When a sheet of scandium chloride [R-3, No. 148] (1 layer thick) is calculated with DFT (LDA), the conduction band minimum below the vacuum level is 4.52 eV.

We ran DFT (PBE) on a sheet of Al3In2GaTe2Se4 (remark: doubtful) and found that its conduction band minimum below the vacuum level is 3.85 eV.

We ran revPBE+D3 on a sheet of α-tin monoxide (thickness of 3 layers) and found that its conduction band minimum below the vacuum level is 3.55 eV. Measurements on SnO (P4/nmm) find an electron affinity of 3.8 eV (printed film about 4 nm thick, UPS).

We ran DFT (PBEsol) on a (010) film of CdHgZnTe3 (about 9 Å thick ({100} on the underlying tetragonal axes), with S for the outermost Te) and found that its conduction band minimum below the vacuum level is 4.88 eV.

We ran revPBE+D3(BJ) on theta-alumina (1 0 0) (film 5.7 angstroms in thickness) and found that its conduction band minimum below the vacuum level is 2.60 eV. When Al2O3 (phase not stated) is measured, the electron affinity is 1.92 eV.

We ran DFT (PBEsol) on ordered In0.5Ga0.5P0.5Sb0.5 (11-20) [P3m1, No. 156] (film 6.3 angstroms in thickness) and found that its conduction band minimum below the vacuum level is 4.46 eV.

When ferroelectric orthorhombic hafnium oxide (0 1 0) (film 5.0 angstroms in thickness) is calculated with DFT (r2SCAN), the conduction band minimum below the vacuum level is 3.46 eV. When HfO2 (phase not stated) is measured, the electron affinity is 2.5 eV.

We ran PBE+D3(BJ) on a sheet of 6R-PbI2 [R-3m] (1 layer) and found that its conduction band minimum below the vacuum level is 3.74 eV.

When a sheet of As4SeS5 is calculated with DFT (PBEsol), the conduction band minimum below the vacuum level is 3.80 eV.

We ran DFT (r2SCAN) on the (010) surface of Al5GaSb6 [Cm] (13.2 Å film) and found that its conduction band minimum below the vacuum level is 4.05 eV.

We ran HSE06+D3(BJ) on the (11-20) face of cadmium zinc sulfide Cd2ZnS3 [P3m1, No. 156] (film 4.1 angstroms in thickness) and found that its conduction band minimum below the vacuum level is 3.40 eV.

When the (111) surface of Cu2O [Pn-3m] (9.8 Å film) is calculated with DFT (PBEsol), the conduction band minimum below the vacuum level is 4.29 eV. In experiments on Cu2O (cuprite, Pn-3m), the electron affinity is 3.3 eV (approximate).

We ran RPBE+D3 on the (11-20) surface of InGaNSb [P3m1] (5.8 Å film) and found that its conduction band minimum below the vacuum level is 4.43 eV.

We ran revPBE on the (110) surface of chalcopyrite CdGeP2 [I-42d] (6.1 Å film) and found that its conduction band minimum below the vacuum level is 4.59 eV. Experiment gives CdGeP2 (chalcopyrite, I-42d) an electron affinity of 3.98 eV.

When a sheet of ThTe2I2 [C2/m, No. 12] (thickness of 3 layers) is calculated with r2SCAN+rVV10, the conduction band minimum below the vacuum level is 4.40 eV.

We ran DFT (PBEsol) on alpha-calcium hydride (0 1 0) (film 8.9 angstroms in thickness) and found that its conduction band minimum below the vacuum level is 1.34 eV.

We ran HSE06@PBE on rock-salt rubidium hydride (0 0 1) [Fm-3m, No. 225] (film 11.9 angstroms in thickness) and found that its conduction band minimum below the vacuum level is 0.67 eV.

When a sheet of germanium telluride is calculated with PBE0@PBE, the conduction band minimum below the vacuum level is 2.91 eV.

When Cd2PCl (11-20) [P3m1, No. 156] (film 4.3 angstroms in thickness) is calculated with DFT (r2SCAN), the conduction band minimum below the vacuum level is 3.61 eV.

We ran DFT (LDA) on B1 calcium selenide (1 1 0) (film 8.4 angstroms in thickness) and found that its conduction band minimum below the vacuum level is 2.76 eV. Measurements on CaSe (Fm-3m) find an electron affinity of 2.32 eV (temperature dependence of conductivity and thermionic emission).

We ran DFT (PBE) on the (0 1 0) face of demicheleite-(I) (bismuth sulfoiodide) (film 6.2 angstroms in thickness) and found that its conduction band minimum below the vacuum level is 3.81 eV. In experiments on BiSI (Pnma), the electron affinity is 4.3 eV (film, nanostructure, UPS ionisation energy minus optical gap).

When alpha-gallium oxide (10-11) [R-3c, No. 167] (film 4.2 angstroms in thickness) is calculated with HSE06@PBE, the conduction band minimum below the vacuum level is 4.59 eV. In experiments on Ga2O3 (C2/m), the electron affinity is 4 eV (approximate).

When fluorite cadmium fluoride (1 1 1) [Fm-3m, No. 225] (film 19.0 angstroms in thickness) is calculated with PBEsol+D3(BJ), the conduction band minimum below the vacuum level is 5.48 eV. Experiment gives CdF2 (fluorite, Fm-3m) an electron affinity of 4 eV (single crystal, photoemission yield).

When the (11-20) surface of Cd2SSe [P3m1] (4.3 Å film) is calculated with DFT (PBE), the conduction band minimum below the vacuum level is 3.81 eV.